According to DFT-PBEsol, B11 ZrAg (P4/nmm) (+1.2% uniaxial strain along [110]) has a total EPC strength λ of 0.273 and a 300 K electron mean free path of 8.937 nm.

At the DFT-PBE level, rock-salt ScAs (Fm-3m) shows a V/N of 21 Å3/atom. Experiment gives it a volume of 20.39 Å³/atom (diffraction).

According to revPBE, Ag2In (R-3m) (remark: doubtful) has a DOS near EF (about ±0.2 eV) of 0.325 states/eV per atom.

According to HSE06@PBE, Ba2AsCl (R-3m) (in the unit cell of Ba2PCl) has a calculated smallest direct gap of 1.585 eV.

At the SevenNet-l3i5 (machine-learned potential) level, hexagonal close-packed Mg shows a V/N of 23 Å3/atom. Measurements on Mg (P63/mmc) find a volume of 23.24 Å³/atom (diffraction).

At the AM05 level, Rb (Im-3m) shows a DOS near EF (about ±0.2 eV) of 0.893 states/eV per atom, an average Fermi velocity of 7.430 10⁵ m/s, a direction-averaged ωp of 3.732 eV and a ρ0λ averaged over transport directions of 25.79 10⁻¹⁶ Ω m². As measured, it has a plasma energy of 3.65 eV (from optical plasma edge, core polarisation neglected).

According to WC, rock-salt BaSe (Fm-3m) (pressure: 3 GPa) has an electron band mass of 0.37 m_0.

At the DFT-PBEsol level, Ta2IrCu (I4/mmm) shows a volumetric mass density of 17.01 g/cm^3, a mean nearest-neighbour (NN) spacing of 2.767 Å, a unit cell dimension a of 3.913 Å, a length of lattice vector c of 7.874 Å and a mean bond length between the Ir site and its 12 nearest neighbours of 2.773 Å.